Calculated properties

ScGaAl2N4 (Pm), Pm order with 46% unlike pairs by HSE06 => unit-cell parameter a 5.137 Å, length of lattice vector b 3.221 Å, cell parameter along the c axis 5.598 Å, density ρ 4.027 g/cm^3, average distance from each atom to its closest neighbor 1.915 Å
C10H14MgN4O8 (P-1, #2), (001)-plane biaxial strain: -1.5% by HSE06+D3 => maximum distance from H to its first-shell neighbors 1.083 Å
Ni1 Si3 Ta1 (Cmmm, #65), at the lattice parameters of HfNiSi3 by r2SCAN+rVV10 => DOS within ~0.2 eV of EF 0.458 states/eV per atom
Ag1 Zn2 Zr1 (Fm-3m, #225) by PET-OMat-S (machine-learned potential) (remark: without LO-TO splitting) => highest optical phonon frequency at Γ 201 cm⁻¹
YNiAg (Pmma) by PBEsol (remark: without LO-TO splitting) => highest optical phonon frequency at Γ 237 cm⁻¹
Al1 As1 In4 N4 (I-4m2, #119) by r2SCAN => density ρ 6.238 g/cm^3, average distance from each atom to its closest neighbor 2.156 Å, unit-cell parameter a 3.583 Å, cell parameter along the c axis 25.59 Å, avg. NN distance at the N site (4 neighbors) 2.129 Å
Mo1 O6 Pb3 (C2/m, #12), at the lattice parameters of Ca3MoO6 by TM (remark: doubtful: the gap is so narrow that the bands may be crossed or inverted) => calculated minimum vertical band gap 0.159 eV
Ba2 Cd1 Sr1 Te4 (Imma, #74), Imma configuration, 62% heteroatomic pairs by r2SCAN => electron effective mass m* 0.18 mₑ
hexagonal MoP, (11-20)-plane biaxial strain: +2% by HSE06 => atomic volume 14 Å³/atom [measured: unstrained MoP (P-6m2): volume 14.35 Å³/atom (diffraction)]
chalcopyrite CdSnAs2, (110)-plane biaxial strain: +1.5% by PET-OMat-S (machine-learned potential) => atomic volume 30 Å³/atom
Co1 Hf1 Ru1 Ti1 (P4mm, #99) by PET-OMat-S (machine-learned potential) => atomic volume 15 Å³/atom
K1 Rb1 Se1 Zn1 (F-43m, #216) by AM05 (remark: without LO-TO splitting) => highest optical phonon frequency at Γ 121 cm⁻¹
Li1 Mn2 Rh3 (P4/mmm, #123) by r2SCAN => atomic volume 13 Å³/atom
C8H4N2Se2 (P21/c, #14), at the lattice parameters of C8H4N2S2 by optPBE-vdW => hole conductivity effective mass (directional harmonic mean) 2.859 mₑ
Cd1 Ni7 (Fm-3m, #225), at the lattice parameters of Ni7Zn by r2SCAN (remark: doubtful) => bulk elastic modulus 266 GPa
hexagonal Fe3Ge, (0001)-plane biaxial strain: -1.2% by SevenNet-0 (machine-learned potential) => atomic volume 12 Å³/atom [measured: unstrained Fe3Ge (P63/mmc): volume 12.21 Å³/atom (diffraction)]
MoRh (Pmma) by HSEsol => calculated VBM–CBM gap 0.0 eV [measured: MoRh (phase not stated): band gap 0 eV (a metal, no gap)]
B6 La1 Ru12 (R-3m, #166) by MACE-MPA-0 (machine-learned potential) => atomic volume 13 Å³/atom
C1 Cr2 Ta1 (Cmmm, #65) by PBEsol => atomic volume 12 Å³/atom
Ca1 Cl2 (Pnma, #62) by PBEsol => calculated VBM–CBM gap 5.5 eV [measured: Ca1 Cl2 (Pnnm): band gap 10.5 eV (single crystal, XPS and quantum yield)]
Co1 Ni1 Pd1 V1 (Pmmm, #47) by LDA (remark: without LO-TO splitting) => highest optical phonon frequency at Γ 269 cm⁻¹
Cd6 S2 Se3 Te1 (Pm, #6) by PBEsol+D3 => calculated VBM–CBM gap 0.4 eV
Mg2TiSiN4 (Pmn21) by vdW-DF-cx (remark: doubtful: it includes the strain energy of another functional's geometry) => enthalpy of formation -1.5 eV/atom
Se (C2/c, #15) by r2SCAN+D3(BJ) => avg. NN distance at the Se site (2 neighbors) 2.353 Å
Ca1 F5 Ti1 (C2/m, #12), at the lattice parameters of CaCrF5 by HSE06 => largest local spin magnetic moment μ_spin 0.898 μ_B
CsHBr2 (I4/mcm) by HSE06 => enthalpy of formation -1.2 eV/atom
Cs3 Na1 Te4 (Immm, #71), -1.6% uniaxial deformation along [001] by PET-OMAD-S (machine-learned potential) => atomic volume 46 Å³/atom
Ag2CdGeSe3Te (Cm), +0.5% uniaxial strain along [100] by r2SCAN (remark: doubtful: the gap is so narrow that the bands may be crossed or inverted) => calculated VBM–CBM gap 0.1 eV
cytosine monohydrate (C4H7N3O2) (P21/c) by LDA (remark: doubtful) => electron effective mass m* 7.78 mₑ
SnS (P21/m) by r2SCAN+rVV10 => hole conductivity effective mass (directional harmonic mean) 0.163 mₑ [measured: SnS (orthorhombic, Pnma): hole mass 0.95 m_e (density-of-states)]
Nb1 Ni1 Ru2 (P4/mmm, #123), (100)-plane biaxial strain: -2.4% by PBEsol => DOS within ~0.2 eV of EF 0.817 states/eV per atom, mean Fermi speed 4.327 10⁵ m/s, E(ε) − E(0) 22.94 meV/atom, average in-plane normal stress (+ tensile, − compressive) -11.61 GPa
InGaP2 (P3m1) by GW (G0W0@PBE) => calculated VBM–CBM gap 1.4 eV [measured: In0.5Ga0.5P (alloy): band gap 1.99 eV (13 K, direct)]